formula, space group, system, theory, remark, result, experimental value
cubic BaSnO3, -, "neutral Ba-site vacancy (V_Ba), supercell size: 40 atoms, reference: pure elements", PBE+D3(BJ), doubtful: it includes the strain energy of another functional's geometry, defect formation enthalpy ΔHf 9.2 eV, -
Ca2MoWO8, I-4, -, PET-OMat-S+D3(BJ) (machine-learned potential), -, G_Hill 28.82 GPa; aggregate Young's modulus Y (VRH) 77.24 GPa; highest Gamma-point phonon wavenumber of the calculated cell 863.4 1/cm; alloy formation enthalpy from the I41/a parent compounds CaWO4 and CaMoO4 0.560 meV per atom; Poisson's ratio (Voigt–Reuss–Hill average) 0.340; longitudinal wave velocity of the polycrystalline aggregate 4.805 km s⁻¹, -
RbThCuS3, Cmcm, -, r2SCAN, -, unit-cell parameter a 4.102 Å; unit-cell edge length b 14.57 Å; c-axis length 10.60 Å, "a = 4.089, b = 14.451, c = 10.532 Å (single crystal, single-crystal X-ray diffraction, on the paper's own axes)"
(11-20) Ga3PAs2 surface, P3m1, 7.9 Å slab, PBE0@PBE, -, calculated band gap Eg 2.4 eV, -
In4Al3GaSe4Te4, -, 2D sheet, PBE0@PBE, doubtful, EA 4.0 eV, -
Ti2VC3, Immm, "(001) surface, 9.0 Å film", r2SCAN, doubtful: it includes the strain energy of another functional's geometry, surface energy 3.7 J/m², -
Fe2CoNi, Pmmm, -, PBE, -, unit-cell parameter a 2.528 Å; unit-cell edge length b 3.506 Å; c-axis length 5.109 Å, -
chalcopyrite MgSiN2, -, "neutral Si-site vacancy (V_Si), 32-atom supercell", PBE+D3(BJ), -, net spin magnetization integrated over the cell 4 μ_B; largest on-site spin moment 0.687 μ_B, -
(1 0 0) ordered Ge0.5Si0.5O2 surface, Cmmm, 12.3 Å slab, WC, -, EA 5.6 eV, -
IrCo5, Cmmm, -, MACE-MPA-0 (machine-learned potential), -, average volume per atom 12 Å³ per atom, -
Ta2O5, Pbam, "O-site N (N_O) (site 1 of 3), 1/20 substitution", MACE-MPA-0 (machine-learned potential), -, ΔE_sub 4.9 eV, -
ZrSiO4, I41/amd, "(110) surface, 7.0 Å film", PBEsol, -, EA 3.6 eV, -
Mg2TiSiO6, R3, "Ti-site Nb (Nb_Ti), 1/4 substitution", PET-OMat-S (machine-learned potential), -, ΔE_sub 2.2 eV, -
(10-10) ordered Hf0.5Ti0.5C surface, R-3m, 3.7 Å slab, r2SCAN, -, E_vac − E_VBM 4.0 eV, -
(0001) MnFe2Ni9 surface, P-3m1, 12.1 Å slab, MEAM (force field), -, surface energy 1.8 J/m², -
(0 1 0) TaW2CN2 surface, Amm2, 8.8 Å slab, r2SCAN+rVV10, -, electronic density of states near the Fermi level (within about 0.2 eV) 0.405 states/eV per atom, -